Computed values

## SbBN2 (R3m), (0001) plane strained biaxially by -2.4%
LDA results
DOS within ~0.2 eV of EF: 0.201 states/eV per atom
Fermi-surface average of vF: 5.573 10⁵ m/s
strain-induced change in total energy: 21.03 meV per atom
average in-plane stress (tensile positive): -14.20 GPa

## Si3Sb4 (P63/m)
PET-OMat-S (machine-learned potential) results
modulus of rigidity (Hill average): 9.38 GPa
VRH-averaged elastic modulus E: 25.81 GPa
elastic stiffness coefficient c11: 45.06 GPa
elastic stiffness coefficient c12: 25.96 GPa
elastic stiffness coefficient c13: 29.66 GPa
elastic stiffness coefficient c33: 51.67 GPa

## In2GaAlO6 (P-6m2), +1% biaxial strain in the (0001) plane
r²SCAN results
remark: without LO-TO splitting
highest optical phonon frequency at Γ: 746 cm-1

## Rb2CaH4 (I4/mmm), (110) plane strained biaxially by -2%
r²SCAN results
volume: 21 Å^3/atom
expt.: unstrained Rb2CaH4 (I4/mmm): volume 21.57 Å³/atom (diffraction)

## AlB3N2As2 (Cm)
PET-MAD-S 1.6 (machine-learned potential) results
E_f: -0.2 eV per atom

## Hf7Nb2 (P-6m2)
PET-MAD-S 1.6 (machine-learned potential) results
elastic stiffness coefficient c44: 38.63 GPa

## Hf2Zr3CN4 (I4mm), uniaxially strained by +1% along [110]
PBE results
average Poisson strain: -0.176 %

## lonsdaleite silicon, (0001) plane strained biaxially by +4.5%
optB86b-vdW results
remark: without LO-TO splitting
highest optical phonon frequency at Γ: 482 cm-1
expt.: unstrained Si (4-layer polytype, P63/mmc): highest zone-centre phonon 516 cm⁻¹ (powder, Raman at room temperature)

## LaPdGa6 (P4/mmm)
PBE results
unit-cell edge length a: 4.432 Å
c lattice constant: 7.998 Å
ρ_calc: 7.016 g/cm3
⟨dNN⟩: 2.656 Å
shortest Pd–neighbor distance in the first coordination shell: 2.600 Å
longest center-to-vertex distance in the Pd coordination polyhedron: 2.600 Å
expt.: a = 4.376, c = 7.923 Å (single crystal, single-crystal X-ray diffraction)

## Zr3Si3N8 (R3), -1% uniaxial strain along [0001]
PBE0@PBE results
calculated energy gap: 4.5 eV

## CrMnPBi (P3m1)
PBEsol results
E_f: 0.0 eV per atom

## Ti3VB4 (Pm), +1% biaxial strain in the (001) plane
vdW-DF2 results
DOS within ~0.2 eV of EF: 0.540 states/eV per atom
strain-induced change in total energy: 3.260 meV per atom
average in-plane stress (tensile positive): 4.397 GPa

## MgSnSeTe (P4/mmm)
PET-MAD-S 1.6 (machine-learned potential) results
modulus of rigidity (Hill average): 28.99 GPa
VRH-averaged elastic modulus E: 72.57 GPa
elastic stiffness coefficient c11: 92.44 GPa
elastic stiffness coefficient c12: 45.07 GPa
elastic stiffness coefficient c13: 16.71 GPa
elastic stiffness coefficient c33: 98.61 GPa

## In2GaAs3 (P3m1), with the lattice vectors of In2GaP3
PBEsol results
modulus of rigidity (Hill average): 29.03 GPa
VRH-averaged elastic modulus E: 79.02 GPa
elastic stiffness coefficient c11: 138.8 GPa
elastic stiffness coefficient c12: 72.59 GPa
elastic stiffness coefficient c13: 68.73 GPa
elastic stiffness coefficient c33: 156.6 GPa

## NbTi3O8 (Immm)
PET-OMat-S (machine-learned potential) results
volume: 11 Å^3/atom

## W2TaSi3 (Cm)
WC results
DOS within ~0.2 eV of EF: 0.474 states/eV per atom

## L10 iron palladium
EAM (force field) results
volume: 13 Å^3/atom

## Co2AgCu (R3m)
PBEsol results
net magnetization: 0.8 μB/atom

## zincite (zinc oxide), uniaxially strained by +1.2% along [0001]
LDA results
lowest ω_opt(Γ) (< 0 if imaginary): 87.78 cm-1

## germanium disulfide (P42/nmc)
RPBE+D3 results
relative total energy (I-42d phase taken as zero): 23.39 meV per atom

## Ta3WSi8 (Immm)
MACE-MPA-0 (machine-learned potential) results
modulus of rigidity (Hill average): 137.6 GPa
VRH-averaged elastic modulus E: 340.3 GPa

## Cd2InGaO5 (P63/mmc), (10-10) plane strained biaxially by +1.6%
HSE06@PBE results
calculated minimum vertical band gap: 1.504 eV

## zirconium silicate (Cmmm), with the lattice vectors of GeSiO4
rigid-ion Morse (force field) results
lowest ω_opt(Γ) (< 0 if imaginary): -158.0 cm-1

## rock-salt ZrN (Fm-3m), at 5 GPa
PBEsol results
DOS within ~0.2 eV of EF: 0.322 states/eV per atom
Fermi-surface average of vF: 10.46 10⁵ m/s
Drude ħω_p (rms average over x, y and z): 9.041 eV
ρ × λ (directional average): 6.504 10⁻¹⁶ Ω m²
expt.: ZrN (Fm-3m): plasma energy 8.08 eV (film, Drude-Lorentz fit to a published dielectric function)

## SnTiO4 (P63)
PBEsol results
volume: 25 Å^3/atom

## Rh6AgNi (P-6m2)
LDA (VWN) results
calculated energy gap: 0.0 eV

## CaMg2As2 (P-3m1), (0001) plane strained biaxially by +0.8%
PBE+D4 results
remark: doubtful
lowest ω_opt(Γ) (< 0 if imaginary): 102.8 cm-1

## KLaSn2O6 (Pmm2)
PBE results
volume: 14 Å^3/atom

## Ba2TiVS6 (P-3m1)
PBEsol results
net magnetization: 0.0 μB/atom

## BaSr2Sn3O9 (P4/mmm), under uniaxial strain of +2.4% in the [110] direction, other dimensions fixed
PET-OMAD-S (machine-learned potential) results
strain-induced change in total energy: 6.293 meV per atom
stress along the uniaxial loading direction (positive for tension): 6.031 GPa

## CH (P-3m1), +4.5% shear strain between [11-20] and [1-100]
SevenNet-0+D3(BJ) (machine-learned potential) results
strain-induced change in total energy: 6.002 meV per atom
shearing stress: 7.406 GPa

## Ta3VO10 (Amm2)
HSE06 results
calculated energy gap: 3.3 eV